Simulation summary

Pd$_7$Pb (Fm-3m, No. 225), under 8 GPa
functional: CHGNet 0.3.0 (machine-learned potential)
cell volume per atom: 16 A^3/atom

Ca$_2$Rh$_3$Zn (R-3m, No. 166), uniaxially strained by -1% along [0001]
functional: PBEsol
cell volume per atom: 17 A^3/atom

YHfPt$_6$ (P4/mmm, No. 123)
functional: HISS
cell volume per atom: 16 A^3/atom

Sr$_4$Zr$_3$O$_{10}$ (I4/mmm, No. 139), uniaxially strained by +1% along [100]
functional: r2SCAN
cell volume per atom: 15 A^3/atom

SnCd$_3$STe$_3$ (P3m1, No. 156), -1.6% equibiaxial strain in (11-20)
functional: PBEsol
cell volume per atom: 32 A^3/atom

ordered W$_{0.5}$Mo$_{0.5}$S$_2$ (P-6m2, No. 187), ordered P-6m2 structure with 50% unlike-atom pairs
functional: r²SCAN+D3(BJ)
cell volume per atom: 18 A^3/atom

ZnTe (P6$_4$22, No. 181)
functional: PBEsol
cell volume per atom: 25 A^3/atom
expt.: ZnTe (F-43m): volume = 28.22 Å³/atom (diffraction)

ZrTi5S8 (Cmmm), +1.5% uniaxial strain along [001]
functional: GFN1-xTB (tight binding)
cell volume per atom: 17 A^3/atom